Computed values

InO$_4$W (space group #65), +3% biaxial strain parallel to (001), zero out-of-plane strain by HSE06 => calculated energy band gap 0.00 eV
BaS$_3$Zr (space group #12) by HSE06 => calculated energy band gap 1.03 eV; vs lab value: BaS3Zr (Pnma): band gap = 1.78 eV (powder, diffuse reflectance)
BrGeI (space group #12) by vdW-DF => calculated energy band gap 2.20 eV
Mg$_3$O$_4$Zn (space group #47) by r²SCAN0 => calculated energy band gap 6.08 eV
AuNi$_2$Ta (space group #139), same cell size and shape as TaRhNi$_2$ by HSE06 => calculated energy band gap 0.00 eV
Zn3CdO2S2 (space group C2), +3% biaxial strain in the (001) plane, other dimensions held by GW (G₀W₀@HSE06) => calculated energy band gap 2.36 eV
AsCd$_2$Cs$_4$Mg$_2$P$_3$ (space group #42) by DSH => calculated energy band gap 1.83 eV
Li$_2$NaSb (space group #225) by HSE06 => calculated energy band gap 1.22 eV
vacancy-ordered double perovskite Rb2HfCl6 (space group Fm-3m) by rSCAN => calculated energy band gap 4.62 eV
Ga$_3$Hf$_2$Ir$_3$Mg$_3$Ti (space group #44) by HSE06 => calculated energy band gap 1.52 eV
ZnInGaTe2Se2 (space group C2) by HSE06 => calculated energy band gap 1.55 eV
Cl$_5$FFr$_2$GaNa (space group #107), +3.6% shear deformation between [110] and [001] by r²SCAN => calculated energy band gap 3.63 eV